First-principles data

| compound | space group | case | method | remark | result | experiment |
|---|---|---|---|---|---|---|
| CuSbPCl | No. 156 | -1.5% biaxial strain in the (0001) plane | PET-MAD-S 1.6+D3(BJ) (machine-learned potential) | - | E(ε) − E(0) 2.682 meV/atom; half-trace of the in-plane stress tensor (compression negative) -1.412 GPa | - |
| C54-TiSi₂ | - | +3.6% biaxial strain in the (001) plane | SCAN | - | theoretical energy band gap 0.00 eV | unstrained TiSi2 (Fddd): band gap = 0 eV (a metal, no gap) |
| tetragonal ZrO₂ | - | +1.2% biaxial strain in the (001) plane | GGA-PBEsol | - | E(ε) − E(0) 5.416 meV/atom; half-trace of the in-plane stress tensor (compression negative) 6.545 GPa | - |
| beta1-V₂H | - | +1.5% biaxial strain in the (001) plane | GGA-PBE | - | electronic density of states near the Fermi level (within about 0.2 eV) 0.731 states/eV per atom; mean Fermi speed 3.301 10⁵ m/s; E(ε) − E(0) 3.226 meV/atom; half-trace of the in-plane stress tensor (compression negative) 4.030 GPa | - |
| cubic perovskite BaTiO₃ | - | -1.2% biaxial strain in the (111) plane | rigid-ion Morse (force field) | - | mean atomic volume 12.6 Å³ per atom | unstrained BaTiO3 (Pm-3m): volume = 12.89 Å³/atom (diffraction) |
| MgCuSSe | No. 156 | - | MACE-MPA-0 (machine-learned potential) | - | formation energy -0.70 eV atom⁻¹ | - |
| ordered In₀.₅Al₀.₅GaO₃ | No. 8 | - | MACE-MPA-0 (machine-learned potential) | - | formation energy -2.20 eV atom⁻¹ | - |
| Pt₃CoGeSi₃ | No. 6 | at 16 GPa | optB88-vdW | - | electronic density of states near the Fermi level (within about 0.2 eV) 0.269 states/eV per atom | - |
| GeC₃ | No. 115 | - | GGA-PBE | - | c33 599.2 GPa; c44 252.7 GPa; Poisson's ratio (Hill) 0.153; calculated Vickers hardness (empirical relation) 34.11 GPa; longitudinal sound velocity vl (polycrystalline) 10.32 km s⁻¹; transverse elastic wave velocity in the polycrystal 6.604 km s⁻¹ | - |
| VS2 | - | sheet, +2.4% biaxial strain in its plane | PW91 | - | work function φ 5.65 eV | - |
| rock-salt ZnTe | Fm-3m | - | GGA-PBE | - | formation energy -0.17 eV atom⁻¹ | ZnTe (F-43m): formation enthalpy = -117.57 kJ/mol |
| ordered Ba₁.₅Sr₁.₅PbS | No. 115 | - | revPBE | - | theoretical energy band gap 0.00 eV | - |
| YNbO4 | P4/nbm | - | r²SCAN | - | mean atomic volume 12.2 Å³ per atom | YNbO4 (C2/c): volume = 12.36 Å³/atom (diffraction) |
| Co₂NiSi₆ | No. 164 | at 8 GPa | DFT-LDA | - | electronic density of states near the Fermi level (within about 0.2 eV) 0.211 states/eV per atom | - |
| Ge₂SbInTe₅ | No. 156 | - | PET-OMAD-S (machine-learned potential) | doubtful: it includes the strain energy of another functional's geometry | formation energy -0.15 eV atom⁻¹ | - |
| La₃SmFe₄O₁₂ | No. 6 | - | PBE+U | - | formation energy -2.86 eV atom⁻¹ | - |
| MgZnSe2 | P3m1 | +1.5% uniaxial strain along [0001] | GGA-PBEsol | - | total (electronic + ionic) dielectric constant 8.9 | - |
| ordered Mg₀.₅Cd₀.₅S₀.₂₅Se₀.₂₅Te₀.₅ | No. 25 | - | GGA-PBE | - | mean atomic volume 30.6 Å³ per atom | - |
| Mg₃Se₂S | No. 44 | - | GGA-PBE | - | shear modulus (VRH average) 17.40 GPa; Young's modulus (Voigt–Reuss–Hill average) 46.64 GPa; Poisson's ratio (Hill) 0.340; longitudinal sound velocity vl (polycrystalline) 5.021 km s⁻¹; transverse elastic wave velocity in the polycrystal 2.472 km s⁻¹ | - |
| Sr₂ZnTeO₆ | No. 12 | -0.75% biaxial strain in the (001) plane | GGA-PBEsol | - | lattice parameter a 9.629 Å; cell parameter along the b axis 5.563 Å; unit-cell edge length c 5.692 Å; calculated density 6.190 g cm⁻³; mean nearest-neighbor separation 2.061 Å; minimum first-shell distance around Sr 2.501 Å | Sr2ZnTeO6 (C2/m): b = 5.62 Å (room-temperature powder XRD, on the paper's own axes) |
| FeCu₃Al₂ | No. 62 | - | GGA-PBE | - | lattice parameter a 7.048 Å; cell parameter along the b axis 2.661 Å; unit-cell edge length c 16.34 Å | - |
| MgCdZn2S4 | P3m1 | - | DFT-LDA | - | theoretical direct gap Eg,dir 1.638 eV | - |
| β-Sn₃N₄ | - | started as P63/m | r²SCAN+D3(BJ)+SOC | - | mean atomic volume 16.5 Å³ per atom | - |
| La3LuO6 | Pm | - | GGA-PBE | - | ⟨d⟩ from the Lu site to its 4 NNs 2.154 Å | - |